| Crystal | Symmetry | System | Theory | Computed lowest direct bandgap [eV] | experiment |
|---|---|---|---|---|---|
| LaCN2F | Cmcm | (100) surface, 7.7 Å film | sX-LDA | 4.183 | - |
| Al₃P₂Sb(100) | Imm2, no. 44 | film thickness 12.1 Å | HSE06 hybrid DFT | 1.679 | - |
| Rb₂TeCl₂Br₄(101) | I4/m, no. 87 | film thickness 18.3 Å | HSEsol+SOC | 2.767 | - |
| Ga₅P₂Sb₃ | Imm2, no. 44 | - | sX-LDA | 0.443 | GaP0.40Sb0.60 (alloy, zinc blende, F-43m): band gap 1.04 eV (film, 300 K, spectroscopic ellipsometry) |
| SrAu₂SiSe₄(010) | I222, no. 23 | film thickness 11.6 Å | HISS | 2.501 | - |
| K₃InBr₄(100) | I4/mmm, no. 139 | film thickness 16.3 Å | HSE06 hybrid DFT | 3.338 | - |
| perovskite SrHfS3 | Pnma | (100) surface, 14.1 Å film | r2SCAN+D3(BJ)+SOC | 2.012 | - |
| Tl₃SeF | P2₁/m, no. 11 | - | DFT (PBEsol) | 0.936 | - |